According to SevenNet-l3i5 (machine-learned potential), Ba2Nb2O7 (#12) (at 8 GPa) has a volume of 16.1 Å³/atom.

According to DFT-LDA, Sc4Au3In (#166) (biaxially strained by +2% in the (10-10) plane) has a volume of 19.1 Å³/atom.

At the HISS level, MgCuInTe2S (#8) shows a volume of 27.8 Å³/atom.

According to PBEsol0+SOC, MgHgSn2As3P (#1) (biaxially strained by +2.25% in the (001) plane) has a volume of 26.8 Å³/atom.

At the TM level, K2TiO3 (#44) shows a volume of 15.4 Å³/atom.

According to GGA-PBEsol, SrPdSb (#187) has a volume of 26.2 Å³/atom.

At the GGA-PBEsol level, CsLiTe (#62) shows a volume of 38.0 Å³/atom.

At the r²SCAN level, MnCoZn4 (#123) (uniaxial strain ε = -2% along [100]) (remark: doubtful) shows a volume of 13.4 Å³/atom.

According to mBEEF, V2MoCr (#216) has a volume of 13.1 Å³/atom.

According to HSE, AgCuIn2Se4 (I-4) has a volume of 26.5 Å³/atom.

At the HISS level, K2CoF2Br2 (#12) shows a volume of 23.0 Å³/atom.

According to PET-OMAD-S (machine-learned potential), Cu3Au2Sn (#12) has a volume of 15.2 Å³/atom.

At the r²SCAN level, Gd3ScO (#221) (at 6 GPa) (remark: not the ground state) shows a volume of 22.0 Å³/atom.

At the r²SCAN level, Cs2MoCl5 (#123) (remark: not the ground state) shows a volume of 34.9 Å³/atom.

At the r²SCAN level, Ir4P4TeS3 (R3) shows a volume of 16.1 Å³/atom.

According to GGA-PBEsol, TiMnSn2O8 (#71) has a volume of 11.0 Å³/atom.

According to GGA-PBEsol, rock-salt SnTe has a volume of 30.7 Å³/atom. Experimentally, SnTe (Fm-3m) has a volume of 31.45 Å³/atom (diffraction).

At the MS0 level, HfOS (#129) shows a volume of 13.3 Å³/atom.

At the MACE-MPA-0 (machine-learned potential) level, CaCo2SiSb (#107) shows a volume of 17.0 Å³/atom.

According to HSE, PbSbO2F (#11) has a volume of 18.9 Å³/atom.

According to AM05, KTl2NbSe4 (#121) has a volume of 31.4 Å³/atom.

According to PET-OMat-S (machine-learned potential), LiAgAl2Te2Se2 (#5) has a volume of 27.3 Å³/atom.

According to DFT-LDA, RbScF2Cl2 (#123) has a volume of 21.7 Å³/atom.

At the r²SCAN level, Al5P2As2Sb (#160) shows a volume of 23.1 Å³/atom.

According to BEEF-vdW, Sr2PtAl (#160) has a volume of 34.5 Å³/atom.

According to TM, AgCuIn (#107) has a volume of 16.4 Å³/atom.

At the HSE level, Hg2Cd3S4Se (R3m) (+1% biaxial strain in the (0001) plane) shows a volume of 26.7 Å³/atom.

According to N12, tetragonal Mn3Ge (#139) (remark: not the ground state) has a volume of 11.5 Å³/atom.

According to HISS, FeRh3Al2 (#123) (uniaxial strain ε = -1.5% along [100]) has a volume of 13.1 Å³/atom.

According to PET-MAD-S 1.6 (machine-learned potential), Mg3Au3Ge (#166) has a volume of 19.4 Å³/atom.

According to DFT-LDA, Nb2PtAl3 (#65) has a volume of 15.4 Å³/atom.

According to AM05, PtAl7 (#12) has a volume of 15.4 Å³/atom.